Tl2ZrCl4Br2 in C2/m
functional: DSH
theoretical band gap: 5.2 eV

Fe2SnGe in P4/mmm
functional: PET-OMat-S (machine-learned potential)
elastic constant C44: 34.65 GPa
Poisson's ratio (Hill average): 0.351
longitudinal speed of sound in a polycrystal: 4.730 km/s
transverse speed of sound in a polycrystal: 2.265 km/s
elastic Debye temperature: 316.3 K

GaAl2P3 in P3m1
functional: PBEsol on HSE06 bands with spin–orbit coupling
electron mobility at 300 K (mean over directions): 434.5 cm²/(V s)
electron mobility at 300 K (in the basal plane): 430.3 cm²/(V s)
electron mobility at 300 K (along c): 443.0 cm²/(V s)
electron mobility at 300 K (along the stress): 443.0 cm²/(V s)
electron mobility at 300 K (across the stress, on average): 430.3 cm²/(V s)
hole mobility at 300 K (mean over directions): 132.4 cm²/(V s)

magnesium carbodiimide in R-3m, +1% biaxial strain in the (11-20) plane
functional: DFT (LDA)
theoretical smallest direct gap: 4.309 eV

Rb2MgSiS4 in I-42m
functional: hybrid DFT (HSE06)
theoretical band gap: 4.6 eV

Cs2SnCl4Br2 in I4/mmm
functional: DFT (LDA)
elastic constant C33: 26.25 GPa
elastic constant C44: 13.37 GPa
Poisson's ratio (Hill average): 0.282
longitudinal speed of sound in a polycrystal: 2.743 km/s
transverse speed of sound in a polycrystal: 1.512 km/s
elastic Debye temperature: 162.4 K

bromellite (beryllium monoxide)
functional: DFT (PBEsol)
volume: 7 Å³/atom
lab value: volume = 6.90 Å³/atom (diffraction)

HgMnSeTe in P3m1
functional: PET-OMat-S (machine-learned potential)
remark: not the ground state
lowest optical phonon at the zone centre (negative if imaginary): 15.22 cm⁻¹